We ran PBEsol on tetragonal MoFe4 in I4/m and found that its density of states within about 0.2 eV of the Fermi energy is 0.731 states/eV per atom, its spin polarization near the Fermi level is 9.03 %, its modulus of rigidity (Hill average) is 97.83 GPa, its Young's modulus (Voigt–Reuss–Hill average) is 257.2 GPa, its C11 is 351.6 GPa and its C12 is 146.9 GPa.
We ran r2SCAN on β1-Cu3Al in Fm-3m and found that its lowest ω_opt(Γ) (< 0 if imaginary) is 164.2 1/cm.
When hexagonal AuCu5 in P-62m (on the lattice of AuZn5) is calculated with PET-OMat-S (machine-learned potential), the lowest ω_opt(Γ) (< 0 if imaginary) is 47.26 1/cm.
We ran PBEsol on orthorhombic ordered Cd0.8Zn0.2S0.4Se0.6 in Imm2 (remark: without LO-TO splitting) and found that its ω_max(Γ) is 303 1/cm.
We ran r2SCAN on orthorhombic Rh2Ir in Immm and found that its volume per atom is 14 Å^3/atom.
We ran r2SCAN on monoclinic Pd3PtIn4 in Pm (remark: without LO-TO splitting) and found that its ω_max(Γ) is 185 1/cm.
When LaCdSi in Cmcm is calculated with HSE06, the calculated E_gap is 0.0 eV.
We ran MACE-MPA-0 (machine-learned potential) on tetragonal WMnCoGa in I4/mmm and found that its volume per atom is 13 Å^3/atom.
As measured, Ta2Ni (I4/mcm) has a volume of 15.55 Å³/atom (diffraction). We ran PBEsol on Ta2Ni in Fmmm and found that its volume per atom is 15 Å^3/atom.
Experiment gives unstrained LaScO3 (Pnma) a band gap of 6.0 eV (onset of optical conductivity). When orthorhombic LaScO3 in Pnma (-0.8% biaxial strain in the (001) plane) is calculated with evGW0@PBEsol, the calculated smallest direct gap is 7.175 eV.
When cubic W3Ti in Pm-3n is calculated with LDA, the density of states within about 0.2 eV of the Fermi energy is 1.027 states/eV per atom.
When trigonal ordered Hf0.5Ti0.5S0.25Se1.75 in P3m1 (+2% biaxial strain in the (0001) plane, other dimensions held) is calculated with r2SCAN+D3(BJ), the mean nearest-neighbour distance is 2.606 angstrom, the minimum distance from S to its nearest neighbors is 2.547 angstrom and the longest center-to-vertex distance in the S coordination polyhedron is 2.547 angstrom.
We ran MACE-MPA-0 (machine-learned potential) on monoclinic Ta2Se3 in P2_1/m and found that its volume per atom is 21 Å^3/atom.
We ran r2SCAN+D3(BJ) on monoclinic LiO8 in Cm and found that its density of states within about 0.2 eV of the Fermi energy is 0.267 states/eV per atom.
We ran PBEsol on tetragonal Ti2VCN2 in I4/mmm (on the lattice of Ti2HfCN2) and found that its density of states within about 0.2 eV of the Fermi energy is 0.498 states/eV per atom.
When rhombohedral Sc2ZnGeO6 in R-3 is calculated with DD-RSH-CAM, the calculated smallest direct gap is 7.352 eV.